{"formula": "chalcopyrite-type ZnSnP2", "xc": "HSE06@PBE", "calculated lowest direct band-gap energy E_dir [eV]": 1.674, "observed": "band gap 1.67 eV (295 K, band-to-band photoluminescence)"}
{"formula": "Sr2MgWO6", "sg": "I4/m", "case": "(100) surface, 11.3 Å film", "xc": "PBE", "surface energy γ [J/m2]": 1.2}
{"formula": "trigonal Te", "sg": "P3121", "xc": "HSE06@PBE", "calculated VBM–CBM gap [eV]": 0.6, "observed": "band gap 0.32 eV (300 K, direct)"}
{"formula": "Bi1 Sb1 Se3", "sg": "R3m", "case": "biaxially strained by -0.5% in the (0001) plane", "xc": "r²SCAN+D3(BJ)", "calculated energy of the lowest unoccupied state relative to the highest occupied state [eV]": 0.164}
{"formula": "Ga1 Nb2 Rh1", "sg": "Pmmm", "case": "(110) slab, 9.3 Å slab", "xc": "WC", "remark": "doubtful: it includes the strain energy of another functional's geometry", "surface energy γ [J/m2]": 2.0}
{"formula": "CO2", "sg": "Ima2", "case": "P substituting for O (site 2 of 3), 6.25% P", "xc": "PBEsol", "lattice constant a [Å]": 8.564, "b lattice parameter [Å]": 6.779, "lattice parameter c [Å]": 4.029, "mean distance between the dopant and its 2 nearest neighbours [Å]": 1.877, "volume change per atom [%]": 5.117}
{"formula": "rocksalt YN", "sg": "Fm-3m", "case": "(001) slab, 9.7 Å slab", "xc": "LDA", "remark": "doubtful: it includes the strain energy of another functional's geometry", "surface energy γ [J/m2]": 1.3}
{"formula": "C3 Hf3 N1 Ti1", "sg": "R3m", "case": "neutral v_C (site 2 of 3), 32-atom cell, chemical potentials of the pure elements", "xc": "LDA", "remark": "doubtful: it includes the strain energy of another functional's geometry", "E_form [eV]": 1.6}
{"formula": "beta-InSe", "sg": "P63/mmc", "case": "two-dimensional (2D) nanosheet, number of layers: 3", "xc": "PBE+D3(BJ)", "electron band mass [m_e]": 0.14}
{"formula": "ordered Hf0.5Zr0.5O2", "sg": "I41/a", "case": "neutral v_O, 24-atom cell, chemical potentials of the pure elements", "xc": "SevenNet-0 (machine-learned potential)", "E_form [eV]": 6.3}
{"formula": "hexagonal ZnSe", "xc": "r2SCAN", "remark": "doubtful: it includes the strain energy of another functional's geometry", "E_f [eV/atom]": -0.8, "observed": "ZnSe (F-43m): formation enthalpy -170 kJ/mol, or -0.881 eV per atom (give or take 0.022, at room temperature, by oxide-melt solution calorimetry)"}
{"formula": "wurtzite AlSb", "case": "(11-20) slab, 6.5 Å slab", "xc": "PBEsol+D3(BJ)", "electron affinity [eV]": 4.6, "observed": "AlSb (zincblende, F-43m): electron affinity 3.64 eV (298 K)"}